At the r²SCAN+SOC level, Mo2 N5 Ti2 Zr1 [C2/m] (remark: doubtful: it includes the strain energy of another functional's geometry) shows an enthalpy of formation of -1.27 eV atom⁻¹. At the revPBE level, Ga2 In3 N8 Y3 [Cm] (remark: doubtful: it includes the strain energy of another functional's geometry) shows an enthalpy of formation of -0.30 eV atom⁻¹. At the r2SCAN meta-GGA level, C4 N2 Nb3 Ta3 [Pm] shows an electronic density of states near the Fermi level (within about 0.4 eV) of 0.399 states/eV per atom. At the TPSS level, antiperovskite Ca3SnO [Pm-3m] (remark: doubtful) shows a polycrystalline longitudinal sound velocity of 5.626 km/s, an aggregate shear-wave velocity V_S of 3.530 km/s and an elastic Debye temperature θ_D of 409.3 K. At the MACE-MPA-0 (machine-learned potential) level, the (100) surface of CaCu2Si2 [I4/mmm] (8.1 Å film) shows an E_surf of 1.13 J/m². At the HSE06@PBE level, monoclinic hafnium oxide(010) surface [P21/c] (10.3 Å film) shows a calculated minimum direct energy gap of 3.322 eV. In the lab, bulk HfO2 (monoclinic, P21/c) shows a smallest direct gap of 5.61 eV (powder, 300 K, diffuse reflectance). According to GGA-PBE, Al1 Ni1 [C2/m] has an average distance between Al and its 12 nearest neighbours of 2.607 Å and an average distance between Ni and its 12 nearest neighbours of 2.602 Å. At the GGA-PBEsol level, the (110) surface of diamond cubic Si [Fd-3m] (9.6 Å film, hydrogen-capped) shows an electron affinity χ of 3.74 eV. According to HSE06@PBE, a free-standing 2D crystal of Ge1 Pb3 Se4 (remark: doubtful) has an electron affinity χ of 2.92 eV. According to GGA-PBE, Ge1 Si3 W2(010) surface [Amm2] (6.9 Å film) has a vacuum work function of 4.34 eV. According to TPSS, neutral Sn_i in stannite copper cadmium tin sulfide (32-atom cell) has a calculated widest DOS gap near the Fermi level E_F of 0.466 eV and a calculated HOMO-LUMO gap of 0.466 eV. Measurements on undoped Cu2CdSnS4 (tetragonal, I-42m) find a band gap of 1.4 eV. According to r²SCANh, Au substituting for Pt in PtO [P42/mmc] (1 in 16) (remark: doubtful: the moment doesn't fit the electron count, so bands are partly filled on this k-mesh) has a calculated widest DOS gap near the Fermi level E_F of 0.292 eV, a calculated HOMO-LUMO gap of 0.000 eV, a total magnetic moment per cell of 0.750 μB and a largest single-site spin moment (m_max) of 0.382 μB. Measurements on PtO (phase not stated) find a band gap of 1.3 eV (anodic passive film on the metal).